{"compound": "NaMn2CuP2", "space_group": "I4mm", "method": "r2SCAN", "volume per atom [Å3/atom]": 19.6}
{"compound": "scandium borate", "space_group": "R32", "method": "r2SCAN", "modulus of rigidity (G) [GPa]": 55, "Young's modulus (Y) [GPa]": 149}
{"compound": "ZrMoI7", "space_group": "Cm", "method": "r²SCAN+rVV10", "magnetic moment [μB per atom]": 0.22}
{"compound": "Ti2MnRh5B2", "space_group": "P4/mbm", "method": "r2SCAN", "remark": "the magnetic order is undecided", "highest magnetic moment on any atom [μ_B]": 3.92, "magnetisation μ0M [T]": 0.40, "spin polarization ratio at the Fermi energy (absolute value) [%]": 10, "energy of the lowest non-ferromagnetic order relative to the ferromagnetic state [meV per magnetic atom]": 3}
{"compound": "CeCuF6", "space_group": "C2/m", "method": "r²SCAN+rVV10", "ΔHf [eV per atom]": -3.12}
{"compound": "C20Sb3O2F5", "space_group": "P1", "method": "a learned potential, on a structure that the potential relaxed and DFT didn't", "mean atomic volume of the structure optimised with a machine-learned potential and not with DFT [Å3/atom]": 13.34, "MLFF formation energy E_form of the MLFF-optimised structure without DFT re-optimisation [eV per atom]": -0.673, "machine-learned force field energy above the hull of competing phases (MLFF-optimised geometry, not optimised by DFT) [meV/atom]": 37}
{"compound": "Ba2TiVS6", "space_group": "P-3m1", "method": "r2SCAN", "ΔHf [eV per atom]": -1.78}
{"compound": "RbFeCrF6", "space_group": "I-4m2", "method": "r²SCAN+U", "ΔHf [eV per atom]": -2.89}
{"compound": "Ra2SbSe", "space_group": "I41/amd", "method": "r2SCAN", "theoretical Eg [eV]": 0.35}
{"compound": "Nd2CuO4-type La2PdO4", "method": "HSE06", "theoretical minimum direct band gap [eV]": 1.35}
{"compound": "Rb2KIrO6", "space_group": "Fm-3m", "method": "r2SCAN", "ΔHf [eV per atom]": -1.11}
{"compound": "FrFe2F7", "space_group": "P4/mmm", "system": "element: Fe", "method": "PBEsol+U+V (U and V by linear response)", "maximum local magnetic moment (PBEsol+U+V) [μ_B]": 3.92}
{"compound": "Ta2NbSi", "space_group": "I-4", "method": "PBE", "ρ [g/cm^3]": 11.72, "decomposition energy ΔEd (compound minus competing phases) [meV/atom]": 24, "cohesive energy (E_coh) [eV per atom]": 7.38, "total DOS at the Fermi energy [per eV per atom]": 0.67}
{"compound": "In2TeS", "space_group": "Pmn21", "method": "r²SCAN+rVV10", "volume per atom [Å3/atom]": 28.3}
{"compound": "BaSF", "space_group": "Cmce", "method": "r2SCAN", "volume per atom [Å3/atom]": 23.8, "measured": "BaSF (C2/m): volume = 22.68 Å³/atom (293 K, diffraction)"}
{"compound": "Li2NiOsO6", "space_group": "R3", "method": "r²SCAN+rVV10", "volume per atom [Å3/atom]": 9.3}
{"compound": "Li3PrBi2", "space_group": "P-3m1", "method": "r2SCAN", "ΔHf [eV per atom]": -0.85}
{"compound": "GePOBr7", "space_group": "R3", "method": "r²SCAN+D4", "ΔHf [eV per atom]": -0.75}
{"compound": "AuSiAs", "space_group": "Cc", "method": "r²SCAN+rVV10", "bulk modulus [GPa]": 83}
{"compound": "Sr3NCl3", "space_group": "Pm-3m", "method": "DD-RSH-CAM with spin-orbit coupling", "theoretical energy by which the lowest direct gap exceeds the band gap with the DD-RSH-CAM functional [eV]": 0.00}
{"compound": "GdCo3B2", "space_group": "P6/mmm", "method": "r2SCAN", "modulus of rigidity (G) [GPa]": 136.7, "Young's modulus (Y) [GPa]": 337}
{"compound": "LiMn3VN4", "space_group": "P-43m", "method": "r²SCAN+rVV10", "ρ [g/cm^3]": 4.83, "decomposition energy ΔEd (compound minus competing phases) [meV/atom]": 225, "cohesive energy (E_coh) [eV per atom]": 4.65}
{"compound": "Cr2VWO8", "space_group": "Immm", "system": "transition: Curie", "method": "PBE+U fit to orders, mean field", "MFA Curie temperature from a fit to different magnetic orderings [K]": 174}
{"compound": "BaFe2O4", "space_group": "I-4", "method": "PBE", "theoretical Eg [eV]": 1.32}